DFT results

According to PET-OMAD-S+D3(BJ) (machine-learned potential), KSrBi in P4/nmm (remark: without LO-TO splitting) has a highest phonon wavenumber at q = 0 (without LO–TO splitting) of 140 cm-1.
When MgMoO4 (C2/m) is measured, the band gap is 4.97 eV (single crystal, optical absorption edge). At the DFT (PBEsol) level, magnesium molybdate in I4_1/a shows a calculated E_g (direct) of 2.382 eV.
According to HSE06+D3, Si2HCl5 in P21/c (+1.2% uniaxial strain along [001]) has a volume of 28.8 Å³/atom.
According to r2SCAN meta-GGA, FeNb2O6 in P42/mnm has a magnetic moment of 0.44 μB per atom.
According to r2SCAN+rVV10, TaSn3S2Se6 in P2/m has a mean density of states in a window of roughly ±0.4 eV centred on E_F of 0.191 states/eV per atom.
At the r2SCAN meta-GGA level, PbHgZn2Te4 in P3m1 shows a formation energy of -0.36 eV/atom.
At the TM level, PdPtB in Cm shows a mean density of states in a window of roughly ±0.4 eV centred on E_F of 0.271 states/eV per atom.
At the DFT (PBEsol) level, Tl4Bi3Sb in I4/mmm shows a lowest ω_opt(Γ) (< 0 if imaginary) of -41.19 cm-1.
At the DFT-LDA level, a 2D form of cobalt(II) iodide shows a mean density of states in a window of roughly ±0.2 eV centred on E_F of 0.848 states/eV per atom, a spin polarization near the Fermi level of 91.24 % and a largest local spin magnetic moment μ_spin of 0.796 μ_B.
In the lab, Gd2Sn2O7 (pyrochlore, Fd-3m) shows an ordered moment of 6 μB (for Gd, 0.1 K, powder neutron diffraction). According to DFT (PBEsol), gadolinium stannate in C2/m has a harmonic mean of the directional hole effective masses of 2.099 m0 and a largest local spin magnetic moment μ_spin of 6.782 μ_B.
At the r2SCAN+D3(BJ) level, C6H4F4Br2As2 in P-1 shows a harmonic mean of the directional hole effective masses of 2.187 m0.
According to PBEsol+DMFT, AuPdSn4 in I-4m2 has a largest lasting magnetic moment of any d shell in the paramagnetic regime of 0.000 μ_B, a largest unscreened (instantaneous) d-shell local moment of 0.684 μ_B and a mass enhancement m*/m of 1.003.
At the PET-OMat-S (machine-learned potential) level, CaNi3Si2 in P6/mmm (remark: without LO-TO splitting) shows a highest phonon wavenumber at q = 0 (without LO–TO splitting) of 382 cm-1.
Experiment gives NiMn (Pm-3m) a volume of 13.23 Å³/atom (diffraction). At the r2SCAN meta-GGA level, B2 NiMn shows a volume of 12.5 Å³/atom.
According to r2SCAN meta-GGA, Mn2CoPd9 in I4/mmm (I4/mmm order with 56% unlike pairs) has a mean density of states in a window of roughly ±0.4 eV centred on E_F of 0.774 states/eV per atom, a spin polarization near the Fermi level of -29.28 % and a largest local spin magnetic moment μ_spin of 4.082 μ_B.
According to HSE06 hybrid DFT, In4Al2P3As3 in P3m1 has a calculated E_g (direct) of 1.357 eV and a harmonic mean of the directional hole effective masses of 0.192 m0.
At the HLE17 level, Ag2AuGaF6 in C2/m shows a m_e* of 0.87 m0.
At the MACE-MPA-0 (machine-learned potential) level, YHfPt6 in P4/mmm shows a volume of 17.0 Å³/atom.
At the HSE06 hybrid DFT level, YAg2Pb2 in I4/mmm shows a formation energy of -0.15 eV/atom.
At the r2SCAN+rVV10 level, Pd3AuSn2Sb6 in R-3 shows a calculated bandgap energy of 0.00 eV.
According to MACE-MPA-0 (machine-learned potential), Ag2ZnSnS2Te2 in P1 has a volume of 28.3 Å³/atom.
At the DFT (PBEsol) level, Mg2Mo4NiRh5 in I4/mmm (ε_biax = +2% in the (001) plane, all other strains zero) shows a calculated bandgap energy of 0.00 eV.
As measured, CuFeO2 (delafosite, R-3m) has an ordered moment of 4.4 μB (for Fe). At the DFT (PBEsol) level, CuFeO2 in P63/mmc (spins up-down-up-down) shows a largest local spin magnetic moment μ_spin of 1.035 μ_B, a relative energy ΔE (FM start = 0) of 5.523 meV per Fe atom and a mean density of states in a window of roughly ±0.4 eV centred on E_F of 0.636 states/eV per atom.
At the WC level, Ti2SiGe in C2/m (remark: doubtful: it includes the strain energy of another functional's geometry) shows a formation energy of -0.57 eV/atom.